PBE0@PBE run on BiAgF4 (Pmn21) finished: calculated minimum vertical band gap = 4.944 eV
QSGW run on HfCdSi2O7 (C2) finished: calculated minimum vertical band gap = 7.389 eV, median of the optical transition energies = 14.71 eV
HSE06 run on InBiCa2S5 (Cmc21), at p = 6 GPa finished: calculated minimum vertical band gap = 2.739 eV
sX-LDA run on Al3Ga2AsSb4 (Cm), +2% [010] uniaxial strain finished: calculated minimum vertical band gap = 0.733 eV
DSH run on CO2 (Pa-3) finished: calculated minimum vertical band gap = 12.32 eV
DD-r²SCANH run on CaSe2 (Pna21) finished: calculated minimum vertical band gap = 2.391 eV
HSE06 run on Sn3O4 (P21/c) finished: calculated minimum vertical band gap = 2.778 eV
HSE06 run on Ca3ScNSb2 (Immm), -0.5% uniaxial strain along [010] finished: calculated minimum vertical band gap = 0.818 eV, strain energy per atom = 0.285 meV atom⁻¹, longitudinal stress in uniaxial tension (+) or compression (−) = -0.655 GPa
HSE06+D3 run on YLiBr4 (P2/m), +2% [010] uniaxial strain finished: calculated minimum vertical band gap = 4.367 eV, strain energy per atom = 1.391 meV atom⁻¹, longitudinal stress in uniaxial tension (+) or compression (−) = 0.737 GPa
B3LYP run on ScCdPS (R3m) finished: calculated minimum vertical band gap = 3.463 eV
r²SCAN+D3(BJ) run on krypton (P63/mmc) finished: calculated minimum vertical band gap = 8.082 eV [lab value: Kr (solid, Fm-3m): band gap 11.6 eV (single crystal)]
PBEsol run on C4H7I2NS2 (Cc), +1.6% [010] uniaxial strain finished: calculated minimum vertical band gap = 2.278 eV
r2SCAN run on YbCsO2 (R-3m) (remark: 4f levels left out) finished: calculated minimum vertical band gap = 3.176 eV
HSE06+D3 run on C10H8N2 (P21/c), at p = 4.5 GPa finished: calculated minimum vertical band gap = 3.812 eV, reciprocal of the direction-averaged inverse hole effective mass = 2.204 m_0
LDA run on Cd5S4Se (R3m), +1% (0001) biaxial strain finished: calculated minimum vertical band gap = 0.454 eV
evGW0@r²SCAN run on vacancy-ordered double perovskite rubidium hexachloroplatinate, +1% biaxial strain parallel to (001), zero out-of-plane strain finished: calculated minimum vertical band gap = 4.871 eV
GW (G0W0@PBEsol) run on rutile magnesium fluoride (P42/mnm), +2% (110) biaxial strain finished: calculated minimum vertical band gap = 11.18 eV [lab value: unstrained MgF2 (P42/mnm): band gap 12.4 eV (reflectance)]
r²SCANh run on Li4OBr2 (I4/mmm), +2% biaxial strain in the (110) plane finished: calculated minimum vertical band gap = 6.203 eV
rev-vdW-DF2 run on PdSiS2Se (C2/m) finished: calculated minimum vertical band gap = 1.234 eV
evGW@r²SCAN run on AlNi2Hf2As (I-42d), +2% [001] uniaxial strain finished: calculated minimum vertical band gap = 1.140 eV
SCAN+rVV10 run on IrSeF (P3m1) finished: calculated minimum vertical band gap = 2.168 eV
HSE06 run on MoV2O8 (Cmm2), -1% (010) biaxial strain finished: calculated minimum vertical band gap = 2.537 eV
DD-r²SCANH run on InAl5As4P2 (P3m1), at 4 GPa finished: calculated minimum vertical band gap = 2.799 eV, median of the optical transition energies = 5.587 eV
r²SCAN0 run on Ca6As3P (Cm), keeping the Sr6As3P lattice finished: calculated minimum vertical band gap = 2.179 eV
PBEsol run on VInSrBaO6 (F-43m), keeping the BaSrCoVO6 lattice finished: calculated minimum vertical band gap = 2.181 eV
PBEsol run on GaLiK2F6 (Fm-3m) finished: calculated minimum vertical band gap = 6.445 eV
HSE06 run on Mn2LaSiN (Cmcm), +0.75% [100] uniaxial strain (remark: doubtful: the k-points may have missed a band edge, or a crossing of bands) finished: calculated minimum vertical band gap = 0.201 eV
evGW0@r²SCAN run on CS14 (R-3m), at p = 2 GPa finished: calculated minimum vertical band gap = 4.378 eV
MS-PBEl run on TiHf2S6 (C2/m), keeping the Hf2TiSe6 lattice finished: calculated minimum vertical band gap = 1.006 eV
HISS run on C2H7N3O2 (P-1), at p = 1 GPa finished: calculated minimum vertical band gap = 5.632 eV
HSE06 run on CdTlN3O6 (R3) finished: calculated minimum vertical band gap = 3.969 eV
BEEF-vdW run on lithium disulfide (P63/mmc) finished: calculated minimum vertical band gap = 1.200 eV